We ran r2SCAN on TaWMo2 [Fm-3m] and found that its formation energy per atom is -0.14 eV/atom.
We ran PBE on rock-salt strontium oxide [Fm-3m] and found that its atomic volume is 17.5 Å^3/atom. Measurements on it find a volume of 17.01 Å³/atom (diffraction).
When AlB2-type hafnium diboride [P6/mmm] is calculated with PBE, the electronic DOS in a window of about ±0.2 eV centered on the Fermi energy is 0.094 states/eV per atom, the VRH shear modulus G is 245.5 GPa, the VRH-averaged elastic modulus E is 556.7 GPa, the single-crystal elastic constant C11 is 604.1 GPa, the single-crystal elastic constant C12 is 62.77 GPa and the single-crystal elastic constant C13 is 124.7 GPa. Experiment gives it a shear modulus of 223 GPa (ceramic) and a Young's modulus of 500 GPa (AlB2 type).
When beta-magnesium silicide is calculated with HSE06, the computed energy gap is 0.56 eV. Experimentally, Mg2Si (Fm-3m) has a band gap of 0.77 eV (extrapolated to 0 K).
We ran PBEsol on CsK3Br4 [Pm-3m] and found that its electron band mass is 0.38 m_e.
We ran WC on SbI (antimony monoiodide) [P63/mmc] and found that its electronic DOS in a window of about ±0.2 eV centered on the Fermi energy is 0.545 states/eV per atom.
When F3 Mg3 N1 [Pm-3m] (-1.2% biaxial strain in the (111) plane) is calculated with PET-OMAD-S (machine-learned potential), the atomic volume is 10.5 Å^3/atom. As measured, unstrained F3 Mg3 N1 (Pm-3m) has a volume of 10.71 Å³/atom (diffraction).
We ran PBEsol on delafossite ScCuO2 [R-3m] (+3% biaxial strain in the (10-10) plane) and found that its wavenumber of the lowest-lying optical phonon at the Brillouin zone centre (negative if imaginary) is 134.4 cm⁻¹ and its basal-plane (⊥ c) lattice thermal conductivity at T = 300 K is 13.89 W m-1 K-1.
When ScTaO4 (scandium tantalate) [I-4m2] is calculated with r2SCAN, the hole effective mass (harmonic mean over directions) is 1.804 m_e.
We ran r2SCAN on RhAl (rhodium aluminide) [P3m1] and found that its atomic volume is 14.4 Å^3/atom.
We ran PBEsol on ScAlN2 [R3m] (-0.5% uniaxial strain along [1-100]) and found that its B0 is 168 GPa.
We ran PET-OMat-S (machine-learned potential) on Ni1 Pd1 [I41/amd] and found that its wavenumber of the lowest-lying optical phonon at the Brillouin zone centre (negative if imaginary) is 146.4 cm⁻¹.
We ran PBE on B1 hafnium carbide and found that its electronic DOS in a window of about ±0.4 eV centered on the Fermi energy is 0.148 states/eV per atom.
When Rh (rhodium) [Fm-3m] (at 20 GPa) is calculated with r2SCAN, the atomic volume is 13.0 Å^3/atom. In experiments on Rh (Fm-3m) at ambient pressure, the volume is 13.75 Å³/atom (diffraction).
We ran PBE+D4 on MgO [Fm-3m] (+3% shear strain between [001] and [110]) and found that its computed energy gap is 4.56 eV. When unstrained MgO (rock-salt, Fm-3m) is measured, the band gap is 7.8 eV (approximate).
We ran PBEsol on Al3GaP4 [P-43m] and found that its atomic volume is 20.4 Å^3/atom.
When Mo2CSi [P-6m2] is calculated with PBEsol, the ρ0λ averaged over transport directions is 14.39 10⁻¹⁶ Ω m², the ρλ figure of merit for basal-plane transport is 17.52 10⁻¹⁶ Ω m², the out-of-plane (c-axis) ρλ product is 10.60 10⁻¹⁶ Ω m², the polycrystalline Poisson's ratio ν (Hill average) is 0.258, the polycrystalline longitudinal sound velocity is 7.873 km s⁻¹ and the aggregate shear-wave velocity VS is 4.495 km s⁻¹.
When C15 CaNi2 [Fd-3m] is calculated with vdW-DF-C09, the computed energy gap is 0.00 eV. Experiment gives CaNi2 (Fd-3m) a band gap of 0 eV (a metal, no gap).
When N4 Nb1 Ti3 [Pm-3m] is calculated with PET-OMat-S (machine-learned potential), the polycrystalline longitudinal sound velocity is 8.768 km s⁻¹, the aggregate shear-wave velocity VS is 4.926 km s⁻¹ and the Debye temperature (elastic) is 756.7 K.
When CuAu-type InGaP2 is calculated with PBEsol, the single-crystal elastic constant C13 is 56.51 GPa, the single-crystal elastic constant C33 is 113.0 GPa, the single-crystal elastic constant C44 is 51.80 GPa, the polycrystalline Poisson's ratio ν (Hill average) is 0.272, the estimated Vickers hardness (empirical correlation) is 6.046 GPa and the polycrystalline longitudinal sound velocity is 5.322 km s⁻¹.
We ran MEAM (force field) on hcp zirconium (-1.2% uniaxial strain along [11-20]) and found that its atomic volume is 23.1 Å^3/atom. In the lab, unstrained Zr (P63/mmc) shows a volume of 23.28 Å³/atom (diffraction).
We ran PET-MAD-S 1.6 (machine-learned potential) on Al2 As1 Ga1 P2 [I-4m2] and found that its atomic volume is 21.2 Å^3/atom.
We ran PBEsol+D3 on LaOCl (lanthanum oxychloride) [P4/nmm] (at 4.5 GPa) (remark: doubtful) and found that its hole effective mass (harmonic mean over directions) is 1.380 m_e.
When rock-salt lithium bromide [Fm-3m] (at 10 GPa) is calculated with PET-OMAD-S (machine-learned potential) (remark: without LO-TO splitting), the highest-frequency Γ mode without LO–TO splitting is 298 cm⁻¹. When LiBr (Fm-3m) is measured, the highest zone-centre phonon is 171 cm⁻¹ (film, 295 K, far-infrared transmission minimum).
When cristobalite-type boron phosphate [I-4] (+1.5% biaxial strain in the (001) plane, other dimensions held) is calculated with PBEsol (remark: doubtful), the hole effective mass (harmonic mean over directions) is 3.693 m_e.
We ran rSCAN on Al1 In1 [P4/mmm] and found that its computed energy gap is 0.00 eV.
When hcp Mg [P63/mmc] (at 2 GPa) is calculated with PET-OMAD-S (machine-learned potential), the atomic volume is 21.3 Å^3/atom. When Mg (P63/mmc) at ambient pressure is measured, the volume is 23.79 Å³/atom (diffraction).
We ran PET-OMAD-S+D3(BJ) (machine-learned potential) on Be2 Se1 Te1 [P-4m2] and found that its atomic volume is 18.8 Å^3/atom.
We ran r2SCAN on 2H-silver (-0.5% biaxial strain in the (0001) plane) and found that its electronic DOS in a window of about ±0.2 eV centered on the Fermi energy is 0.275 states/eV per atom, its mean Fermi velocity ⟨vF⟩ is 13.85 10⁵ m/s, its unscreened plasma energy averaged over polarisation directions is 9.255 eV, its in-plane Drude plasma frequency is 9.267 eV, its intraband plasma energy for polarisation parallel to the c axis is 9.233 eV and its ρ0λ averaged over transport directions is 8.442 10⁻¹⁶ Ω m². Experimentally, unstrained Ag (Fm-3m) has a plasma energy of 9 eV (approximate, Drude plasma energy) and a plasma energy of 8.81 eV.
We ran PBE on A15 V3Au [Pm-3n] (remark: doubtful: it includes the strain energy of another functional's geometry) and found that its formation energy per atom is -0.08 eV/atom.
We ran PBEsol on Mo1 Nb1 [P4/nmm] (4 + 4 superlattice) and found that its e-ph resistivity at 300 K (I ∥ ab) is 6.341 μΩ-cm, its 300 K lattice-scattering resistivity along c is 10.45 μΩ-cm, its e-ph coupling constant is 0.346 and its conduction-electron mean free path at 300 K is 10.96 nm.
We ran r2SCAN on B2 N1 P1 [P-4m2] (-1% uniaxial strain along [001]) and found that its strain-induced change in total energy is 1.373 meV per atom and its σ (uniaxial, tension positive) is -4.761 GPa.